DFT results

AuEuGe [Imm2]
functional: r2SCAN meta-GGA
cell volume per atom: 22 Å³ per atom
lab value: volume = 22.27 Å³/atom (diffraction)